DFT results

Calculations on SrPd$_{2}$In in P6$_{3}$/mmc, hexagonal (+1% uniaxial strain along [11-20], other dimensions held) with r²SCAN yield a mean distance to the nearest neighbour of 2.811 Å, a shortest distance from Sr to its first shell of neighbours of 3.087 Å and a longest distance from Sr to its first shell of neighbours of 3.718 Å.

With r²SCAN, we obtain for Ga$_{2}$BP$_{3}$ in P3m1, trigonal a volume of 17.3 Å³/atom.

Calculations on Pb$_{3}$Sn$_{3}$Se$_{2}$Te$_{4}$ in C2/m, monoclinic (-3% biaxial strain in the (010) plane) with PBEsol yield a volume of 29.4 Å³/atom.

With LDA, we obtain for ZnTe in F-43m (+4.5% shear strain between [001] and [110]) (remark: doubtful) a static dielectric constant of 11.4. In the lab, unstrained ZnTe (zincblende, F-43m) shows a static permittivity of 10.3.

With SG4, we obtain for CsKAu$_{2}$F$_{8}$ in Imm2, orthorhombic a hole mass (harmonic mean over directions) of 3.293 m_e.

With PET-MAD-S 1.6 (machine-learned potential), we obtain for Y$_{6}$WO$_{12}$ in R$\bar{3}$, rhombohedral (-1.2% uniaxial strain along [0001]) an energy relative to the unstrained cell of 1.376 meV/atom and a uniaxial stress, positive in tension of -2.728 GPa.

Calculations on LiCaBO3 in P-1 with PBEsol yield a static dielectric constant of 7.7.

Calculations on Cu2AlGaCl8 in C2 with Hartree-Fock (remark: doubtful: it relaxed to a cell whose proportions differ from the given one's by over 8%) yield a shear modulus (Hill average) of 2.27 GPa, a Young's modulus (Hill average) of 5.59 GPa, a highest zone-centre vibration of the computed cell of 499.0 cm⁻¹, an energy of mixing from CuGaCl4 and CuAlCl4 in the I-4 structure of 0.036 meV/atom, a Poisson's ratio (Hill average) of 0.231 and a longitudinal speed of sound in a polycrystal of 1.813 km/s.

With r²SCAN, we obtain for TaMoC$_{2}$ in R3m, rhombohedral a volume of 10.8 Å³/atom.

Calculations on Sc3NbO in Pm-3m with LDA yield a bulk modulus of 123 GPa.

With HSE06+D3(BJ), we obtain for VZrS3Te in P3m1 a magnetic moment of 0.27 μB/atom.

With PBEsol+D3(BJ), we obtain for BaSrAg$_{2}$P$_{2}$ in P$\bar{3}$m1, trigonal a volume of 22.8 Å³/atom.

Calculations on SnSi$_{6}$C in Pm, monoclinic with PET-MAD-S 1.6 (machine-learned potential) yield a formation energy of 0.27 eV/atom.

Calculations on Te$_{2}$Se in P6$_{3}$mc, hexagonal (at 1.5 GPa) with CHGNet 0.3.0+D3(BJ) (machine-learned potential) yield a lowest optical phonon at the zone centre (negative if imaginary) of -36.45 cm⁻¹.

With r²SCAN, we obtain for Ba6TiO8 in Fm-3m (remark: doubtful) a hole mass (harmonic mean over directions) of 1.071 m_e.

Calculations on CsCaScF6 in P-6 with PET-MAD-S 1.6 (machine-learned potential) yield a shear modulus (Hill average) of 30.74 GPa, a Young's modulus (Hill average) of 81.70 GPa, an elastic constant C11 of 95.35 GPa, an elastic constant C12 of 57.04 GPa, an elastic constant C13 of 66.11 GPa and an elastic constant C33 of 184.4 GPa.

With HSEsol+SOC, we obtain for Cu$_{2}$AlGaSe$_{2}$Te$_{2}$ in C2, monoclinic a volume of 24.0 Å³/atom.

Calculations on MoBr$_{6}$ in P$\bar{3}$1m, trigonal (at 3 GPa) with HISS yield a calculated band gap of 0.70 eV.

Calculations on YRhGe$_{3}$ in I4mm, tetragonal with PBEsol yield a bulk modulus of 112 GPa.

Calculations on V2Os in P-3m1 (on the lattice of Nb2Os) with SCAN yield a density of states within about 0.2 eV of the Fermi level of 0.619 states/eV per atom.

With MACE-MPA-0 (machine-learned potential), we obtain for HfRuCoSi in F-43m a lowest optical phonon at the zone centre (negative if imaginary) of 174.5 cm⁻¹.

Calculations on Co$_{4}$PtNi in P6/mmm, hexagonal with LDA yield a magnetic moment of 1.31 μB/atom.

Calculations on iridium (Ir) with r2SCAN+D3(BJ) yield a density of states within about 0.2 eV of the Fermi level of 0.874 states/eV per atom, a mean Fermi velocity of 8.206 10⁵ m/s, a Drude plasma energy (mean over directions) of 10.90 eV and a resistivity times mean free path, ρλ (mean over directions) of 3.701 10⁻¹⁶ Ω m². Measurements on Ir (Fm-3m) find a product of resistivity and mean free path of 3.8 10⁻¹⁶ Ω m² (film, 295 K, by Fuchs' model, Fuchs-Sondheimer fit of resistivity against thickness).

Calculations on BaBi$_{2}$O$_{4}$ in C2/m, monoclinic with optB88-vdW yield a calculated smallest direct gap of 2.746 eV.